Q: What does PBE give for GeAs2S2Te2 (space group I-4m2) (at the lattice parameters of GeSb2S2Te2)?
A: The mean nearest-neighbour distance is 2.773 angstrom and the ⟨d⟩ from the As site to its 6 NNs is 2.891 angstrom.

Q: What does PBE+D3(BJ) give for GaAlO3 (space group Cm) (under biaxial strain of +1% in the (001) plane) (remark: doubtful)?
A: The hole conductivity effective mass (directional harmonic mean) is 4.180 mₑ.

Task: estimate the r2SCAN result for ordered ScIn0.5Ga0.5O3 (space group R3) (remark: doubtful).
Answer: hole conductivity effective mass (directional harmonic mean) 2.233 mₑ

Task: estimate the PBE result for L10 VIr (space group P4/mmm) (-0.75% biaxial strain in the (001) plane).
Answer: theoretical bandgap 0.0 eV

Task: estimate the r²SCAN+D3(BJ)-ATM result for ordered NbAs0.75P0.25 (space group P1) (44% unlike-species pairs, P1 ordering) (remark: doubtful: it includes the strain energy of another functional's geometry).
Answer: ΔE_f -0.9 eV/atom

Q: What does r2SCAN give for VO2 (space group I4/mmm)?
A: The volume is 23 Å3/atom.
Experimentally, VO2 (P21/c) has a volume of 9.79 Å³/atom (diffraction).

Task: estimate the PET-OMat-S (machine-learned potential) result for ordered Hf0.5Zr0.5Si0.5Ge0.5O4 (space group I-4m2).
Answer: volume 12 Å3/atom

Task: estimate the PBEsol result for PbSrF4 (space group R-3m) (remark: doubtful).
Answer: hole conductivity effective mass (directional harmonic mean) 4.787 mₑ

Task: estimate the mBJ result for alpha-Si3N4 (space group P31c) (-1% biaxial strain in the (0001) plane).
Answer: theoretical minimum direct band gap 6.292 eV
In experiments on unstrained Si3N4 (P31c), the optical gap is 5.6 eV (powder, diffuse reflectance edge).

Task: estimate the PET-OMAD-S (machine-learned potential) result for Li5In4 (space group P-3m1) (uniaxially strained by +1.6% along [11-20]).
Answer: volume 19 Å3/atom

Task: estimate the PBE result for BaLaBi (space group I4/mmm).
Answer: volume 40 Å3/atom

Task: estimate the HSE06 result for SrPbCrNbO6 (space group F-43m).
Answer: max. atomic spin moment m_s 2.829 μ_B

Q: What does MS2 give for IrNiGeSi (space group Pmc21) (+3.6% uniaxial strain along [001])?
A: The density of states within about 0.2 eV of the Fermi energy is 0.374 states/eV per atom.

Task: estimate the vdW-DF-cx result for RbSr3AsSe2 (space group P4/mmm) (under biaxial strain of -3% in the (001) plane).
Answer: volume 34 Å3/atom

Q: What does PBE give for ordered GaAs0.6Sb0.4 (space group Cm) (under biaxial strain of -2.25% in the (001) plane)?
A: The unit-cell edge length a is 13.61 angstrom, the unit-cell parameter b is 4.113 angstrom, the c-axis lattice parameter is 10.33 angstrom, the calculated density is 5.317 g cm⁻³, the mean nearest-neighbour distance is 2.513 angstrom and the shortest center-to-vertex distance in the As coordination polyhedron is 2.475 angstrom.

Task: estimate the PBEsol result for CsRbSnI6 (space group I-4m2).
Answer: volume 42 Å3/atom